Benchmark for MnSeO4 (Pnma)

Density. Calculations give 4.04 g/cm³ with r2SCAN+U and 4.12 g/cm³ with r2SCAN+U+rVV10. In the lab it is 4.077 g/cm³ (β, ZnSO4 type, X-ray density) and 4.157 g/cm³ (β, ZnSO4 type, X-ray density).

Volume. Calculations give 14.25 Å³/atom with PBE+U, 13.28 Å³/atom with r2SCAN+U+rVV10 and 13.56 Å³/atom with r2SCAN+U. In the lab it is 13.39 Å³/atom (diffraction).

Néel temperature. Calculations give 36 K with r2SCAN+U. Measurements give 30 K (β, ZnSO4 type).